BaSrScHfO6 [#216] | r²SCAN | volume: 14.3 Å³ per atom
UIr2 [#227] | PET-OMat-S (machine-learned potential) | volume: 17.7 Å³ per atom [expt.: volume 17.64 Å³/atom (diffraction)]
CaPt2AlSi [#129] | PBEsol | volume: 17.7 Å³ per atom
Al2CS [#122] | HSEsol | volume: 14.9 Å³ per atom
YB6 [Pm-3m], +2% uniaxial strain along [111] | mBEEF | volume: 9.8 Å³ per atom
Cu2CoAl4 [#123] | PBEsol | volume: 13.5 Å³ per atom
Ga5AsSb4 [#82], +1.5% biaxial strain in the (110) plane | PBEsol | volume: 27.8 Å³ per atom
CaCdV2O7 [#5] | PBEsol | volume: 14.2 Å³ per atom
AuAl8 [#139], +1.5% biaxial strain in the (100) plane | r²SCAN | volume: 16.2 Å³ per atom
Pd2Co13 [#2] | r²SCAN | volume: 11.4 Å³ per atom
Ba3SrGe2O6 [#164], -2% biaxial strain in the (10-10) plane | PET-OMat-S (machine-learned potential) | volume: 19.2 Å³ per atom
CsH3Zn2S2O10 [#12] | SevenNet-0 (machine-learned potential) | volume: 13.6 Å³ per atom
BeCaO2 [#122], +0.5% biaxial strain in the (001) plane | vdW-DF3-opt1 | volume: 10.1 Å³ per atom
NiPbH6 [#166] | optB88-vdW | volume: 9.3 Å³ per atom
CaAgSb [#187] | r²SCAN | volume: 26.1 Å³ per atom [expt.: CaAgSb (Pnma): volume 24.75 Å³/atom (diffraction)]
Nb4GaC2 [#166] | r²SCAN | volume: 14.4 Å³ per atom
C6H14Cl4CoP2 [P21/c] | r2SCAN+D3(BJ) | volume: 11.3 Å³ per atom
NbNi7 [#225] | SevenNet-0 (machine-learned potential) | volume: 11.7 Å³ per atom
CdSnBi2 [#123] | PBEsol | volume: 27.4 Å³ per atom
Al2SeS [#10] | r²SCAN | volume: 24.9 Å³ per atom
Au2GaPb2 [#36], -0.75% uniaxial strain along [100] | PBEsol | volume: 24.9 Å³ per atom
V3Mo2 [#166] | BEEF-vdW | volume: 14.4 Å³ per atom
AgZnNbO4 [#82], +0.75% biaxial strain in the (001) plane | PBEsol | volume: 16.1 Å³ per atom
Hg2SeTe [R3m] | PBEsol | volume: 31.8 Å³ per atom
Nb3V [Cmcm], -1% uniaxial strain along [001] | r²SCAN | volume: 16.8 Å³ per atom
Ti3NbC2N2 [R-3m] | PET-MAD-S 1.6 (machine-learned potential) | volume: 10.2 Å³ per atom
CaTiO3 [#99] | PBEsol | volume: 11.6 Å³ per atom [expt.: CaTiO3 (Pnma): volume 11.18 Å³/atom (diffraction)]
La2Co4InGa3 [P-4m2] | PBEsol | volume: 17.3 Å³ per atom
Kr [#194] | LDA | volume: 37.8 Å³ per atom
LaHfSbO6 [#149], +1% biaxial strain in the (11-20) plane | LDA | volume: 14.1 Å³ per atom
BaAu2AlSn [P4/nmm], at 0.5 GPa | PET-MAD-S 1.6 (machine-learned potential) | volume: 24.4 Å³ per atom
SrTiO3 [Amm2] | PBEsol | volume: 11.8 Å³ per atom [expt.: SrTiO3 (Pm-3m): volume 11.91 Å³/atom (diffraction)]